DFT results

## Zn2CdSe3 (zinc cadmium selenide) (space group No. 36)
r²SCAN results
volume per atom: 24.7 Å³ per atom

## Ti-Nb-Co-Cu compound TiNb3Co7Cu (space group No. 160), -1.5% [11-20] uniaxial strain
GGA-PBEsol results
volume per atom: 12.2 Å³ per atom

## Eu-Au-Ga compound EuAu3Ga (space group No. 107)
GGA-PBEsol results
volume per atom: 20.5 Å³ per atom

## Au2 Cd1 Ge1 S4 (space group No. 38)
BEEF-vdW results
volume per atom: 24.5 Å³ per atom

## hemusite (Cu6SnMoS8)
MACE-MPA-0 (machine-learned potential) results
volume per atom: 20.1 Å³ per atom

## ordered Hg0.5Cd0.5S0.5Te0.5 (space group No. 160)
SG4 results
volume per atom: 29.6 Å³ per atom

## AuI (gold iodide) (space group No. 63)
PET-OMat-S+D3(BJ) (machine-learned potential) results
volume per atom: 32.8 Å³ per atom
expt.: AuI (P42/ncm): volume 32.48 Å³/atom (diffraction)

## ordered Ba0.5Sr1.5Cd2Bi2S (space group No. 38)
r²SCAN results
volume per atom: 32.2 Å³ per atom